First-principles data

AM05 predicts that orthorhombic MnCoSi (+3% biaxial strain in the (001) plane) has a net magnetization of 1.15 μ_B/atom.

r2SCAN+rVV10 gives Ca2Co3Au (R-3m) a net magnetization of 0.66 μ_B/atom.

mBEEF predicts that the scandium rhodium cobalt boride ScRh2CoB (P4/mmm) has a net magnetization of 0.20 μ_B/atom.

r2SCANh gives Rb2PuO2Cl4 (C2/m) a net magnetization of 0.22 μ_B/atom.

HSE gives BaLaFeTaO6 (I-4) (-0.8% uniaxial strain along [100]) a net magnetization of 0.40 μ_B/atom.

v2-sregTM gives intermetallic Fe2CoMn3 (P2/m) (at 12 GPa) a net magnetization of 0.00 μ_B/atom.

r²SCAN predicts that FePd8Cu2 (C2/m) (+1% biaxial strain in the (001) plane) has a net magnetization of 0.51 μ_B/atom.

GGA-PBEsol gives intermetallic FeNi9Zn2 (P4/mmm) (-3% biaxial strain in the (001) plane) a net magnetization of 0.49 μ_B/atom.

r2SCAN+rVV10 predicts that NiGeO3 (R-3) (R-3 order with 62% unlike pairs) (remark: not the ground state) has a net magnetization of 0.40 μ_B/atom.

LDA gives intermetallic Pt3PdNi4 (P4mm) a net magnetization of 0.43 μ_B/atom.

HSE predicts that intermetallic Pt2FePd (Imm2) has a net magnetization of 1.12 μ_B/atom.

MS2 gives MgVN2 (P63/mmc) a net magnetization of 0.23 μ_B/atom.

GGA-PBEsol predicts that a nanosheet of osmium rhenium oxide OsReO6 (+0.8% biaxial strain in its plane) has a net magnetization of 0.13 μ_B/atom.

GGA-PBEsol gives intermetallic Mg4Co (Ibam) (remark: doubtful) a net magnetization of 0.19 μ_B/atom.

As measured, CoPd (alloy, Fm-3m) at ambient pressure has a saturation moment per atom of 1.165 μB (magnetic induction). GGA-PBEsol gives intermetallic CoPd (R-3m) (at 9 GPa) a net magnetization of 1.04 μ_B/atom.

r²SCAN gives intermetallic HfFe2Pd9 (P4/mmm) (+2% biaxial strain in the (110) plane) a net magnetization of 0.75 μ_B/atom.